According to r²SCAN+SOC, NbAuLi (Cmme) has an electronic DOS in a window of about ±0.2 eV centered on the Fermi energy of 0.453 states/eV per atom.
At the PBEsol level, Sc2AuGa3 (P3m1) shows an electronic DOS in a window of about ±0.2 eV centered on the Fermi energy of 0.284 states/eV per atom, a Hill shear modulus of 57.19 GPa, a VRH-averaged elastic modulus E of 143.5 GPa, a C11 of 189.3 GPa, a C12 of 91.97 GPa and a C13 of 51.56 GPa.
According to HISS, LaCu2Si (R-3m) (lattice parameters set to LaNi2Si values) has an electronic DOS in a window of about ±0.2 eV centered on the Fermi energy of 0.467 states/eV per atom and an average Fermi velocity of 5.746 10⁵ m/s.
According to PBEsol+SOC, TiAl3-type VPd3 (+4.5% [100]/[001] shear strain) has an electronic DOS in a window of about ±0.2 eV centered on the Fermi energy of 0.857 states/eV per atom, a largest on-site spin moment of 0.489 μ_B and a largest single-atom μ_orb (magnitude) of 0.005 μ_B.
At the PBEsol level, InNi2Si2 (I4/mmm) (on the lattice of MgNi2Si2) shows an electronic DOS in a window of about ±0.2 eV centered on the Fermi energy of 0.525 states/eV per atom, a direction-averaged Drude plasma frequency of 6.633 eV, a Drude ħω_p (ab-plane component) of 6.662 eV, an unscreened plasma frequency along c of 6.573 eV, a ⟨ρλ⟩ (orientational average) of 7.595 10⁻¹⁶ Ω m² and an in-plane ρλ product of 7.421 10⁻¹⁶ Ω m².
At the PBEsol level, ytterbium oxyselenide (P-3m1) (remark: 4f levels left out) shows an electronic DOS in a window of about ±0.2 eV centered on the Fermi energy of 3.949 states/eV per atom.
At the r2SCAN level, Y2Fe4Si3Ge (Amm2) (biaxial ε∥ = -2.4%, (001) plane) shows an electronic DOS in a window of about ±0.2 eV centered on the Fermi energy of 0.966 states/eV per atom, an E_strained − E_unstrained of 15.29 meV per atom and a ⟨σ∥⟩ (tension positive) of -6.515 GPa.
At the HSE12s level, TaMoSi3C5 (R3m) shows an electronic DOS in a window of about ±0.2 eV centered on the Fermi energy of 0.268 states/eV per atom.
At the r2SCAN level, gamma′-trinickel aluminide (biaxial ε∥ = +1.2%, (110) plane) shows an electronic DOS in a window of about ±0.2 eV centered on the Fermi energy of 0.565 states/eV per atom, an average Fermi velocity of 3.118 10⁵ m/s, a DOS spin polarization near EF of -62.54 %, a largest on-site spin moment of 0.352 μ_B, an E_strained − E_unstrained of 4.065 meV per atom and a ⟨σ∥⟩ (tension positive) of 4.824 GPa. Experimentally, unstrained Ni3Al (cubic Cu3Au type (L1_2), Pm-3m) has an ordered moment of 0.075 μB (for Ni, magnetisation).
According to LDA, PdTe5 (Cmmm) (at 1.5 GPa) (remark: doubtful) has an electronic DOS in a window of about ±0.2 eV centered on the Fermi energy of 0.369 states/eV per atom.
At the rVV10 level, Co2Ni3Ag (P4/mmm) (+1.5% biaxial strain in the (001) plane) shows an electronic DOS in a window of about ±0.2 eV centered on the Fermi energy of 1.156 states/eV per atom, a DOS spin polarization near EF of -73.69 % and a largest on-site spin moment of 1.726 μ_B.
At the r2SCAN level, Rb2NaHgF6 (Fm-3m) (lattice parameters set to Rb2NaZnF6 values) (remark: doubtful: the average over energy may be far from the value at the Fermi level itself, and can even change the other way) shows an electronic DOS in a window of about ±0.2 eV centered on the Fermi energy of 0.815 states/eV per atom.